Calculated properties

KTaO3 (Pm-3m) | AM05 (remark: without LO-TO splitting) | ω_max(Γ) 519 1/cm; vs measured: highest zone-centre phonon 543 cm⁻¹ (powder, 300 K, infrared reflectivity)
calcite-type MnCO3 | r2SCAN+rVV10 (remark: in its own antiferromagnetic order) | magnetic moment 0.00 μB/atom
monoclinic K3SmAs2S8 (C2/c) | LDA | formation energy from the elements -0.94 eV per atom
tetragonal CeCu2Si2 (I4/mmm) | HSE06 (remark: in its own antiferromagnetic order) | magnetic moment 0.00 μB/atom
B2 TiRu | rev-vdW-DF2 | formation energy from the elements -0.76 eV per atom; vs measured: formation enthalpy -154 kJ/mol (by calorimetry)
chernovite-(Y) (YAsO4) | PBE0 | calculated smallest direct gap 6.94 eV
rock salt VN (Fm-3m) | PBEsol | formation energy from the elements -1.17 eV per atom; vs measured: formation enthalpy -218 kJ/mol (face centred cubic)
rhombohedral CoCO3 (R-3c) | BLYP | bulk modulus K 107 GPa; vs measured: bulk modulus 125 GPa (calcite structure, powder, 300 K, high-pressure energy-dispersive XRD)